First-principles data

DFT-r2SCAN predicts that GeSc2S4 in C2/m (on the lattice of GeIn2S4) has a calculated smallest direct gap of 1.426 eV.
TASK predicts that C7H4BrNS in P2_1 (4.5 GPa) has a calculated smallest direct gap of 2.637 eV.
DFT-r2SCAN gives C4H6N6O3 in C2/c (under biaxial strain of -1.2% in the (001) plane) a calculated smallest direct gap of 2.339 eV.
DD-r2SCANH predicts that scheelite-type calcium molybdate in I4_1/a (8 GPa) has a calculated smallest direct gap of 5.947 eV. Experiment gives CaMoO4 (I41/a) at ambient pressure a band gap of 3.87 eV (powder, optical band gap).
DD-PBE0 predicts that the tin lead oxide SnPb3O6 in R3 has a calculated smallest direct gap of 3.340 eV.
HSE06+D3(BJ) predicts that Mo3SSe5 in Cm (under biaxial strain of -0.75% in the (001) plane) has a calculated smallest direct gap of 1.961 eV.
HSE12s predicts that GeC2N4 in Pn-3m has a calculated smallest direct gap of 5.732 eV.
DFT-r2SCAN gives cadmium oxide in P6_3mc (4 GPa) (remark: doubtful: the gap is so narrow that the bands may be crossed or inverted) a calculated smallest direct gap of 0.084 eV. In experiments on CdO (cubic, Fm-3m) at ambient pressure, the smallest direct gap is 2.27 eV.
DFT-r2SCAN predicts that Zr4Pt4SnGeSi2 in Pm (-2.4% uniaxial strain along [001]) has a calculated smallest direct gap of 1.174 eV.
HSE06+D3 gives Al2SeTe in P6_3mc a calculated smallest direct gap of 2.264 eV.
r2SCAN+rVV10 gives Pb5ZnSe6 in C2/m a calculated smallest direct gap of 0.948 eV.
TASK gives gamma-indium monoselenide in R3m (under biaxial strain of +2.4% in the (10-10) plane) a calculated smallest direct gap of 1.632 eV. In experiments on unstrained InSe (rhombohedral, R3m), the smallest direct gap is 1.35 eV.
DFT-PBEsol gives the silver copper yttrium telluride Ag3CuY4Te8 in P-4 (cell parameters taken from Ag3CuIn4Te8) a calculated smallest direct gap of 1.465 eV.
DFT-HSE06 predicts that Ge3SeTe2 in Pmmn (-2.4% uniaxial deformation along [100]) has a calculated smallest direct gap of 0.637 eV.
DFT-PBEsol predicts that a 2D sheet of cadmium tin oxide CdSn5O6 (isotropic in-plane strain of +1.6%) has a calculated smallest direct gap of 1.723 eV.
WC predicts that Rb2SbSeCl5 in I4mm (+3.38% shear strain between [110] and [001]) has a calculated smallest direct gap of 0.219 eV.
DFT-HSE06 predicts that the rubidium potassium copper antimonide Rb3KCu2Sb2 in Pm (-2.4% uniaxial deformation along [100]) has a calculated smallest direct gap of 1.812 eV.
MVS predicts that anticotunnite lithium oxide (16 GPa) has a calculated smallest direct gap of 8.898 eV.
DFT-HSE06 gives Ag2SSnTe3Zn in Cm (under biaxial strain of +1% in the (001) plane) a calculated smallest direct gap of 0.448 eV.
DFT (LDA) gives calcium peroxide in I4/mmm a calculated smallest direct gap of 2.726 eV.
DFT-HSE06 gives the potassium ytterbium bromide KYbBr3 in Pm-3m (remark: 4f levels left out) a calculated smallest direct gap of 5.362 eV and a hole mass (harmonic mean over directions) of 1.334 m_e.
rVV10 predicts that C16H12O2Se9 in P-1 has a calculated smallest direct gap of 1.062 eV.
rev-vdW-DF2 predicts that double perovskite La2LiO6Ta has a calculated smallest direct gap of 4.051 eV.
LAK predicts that InPS6Sn in R3 (cell parameters taken from BiSnPS6) has a calculated smallest direct gap of 1.084 eV.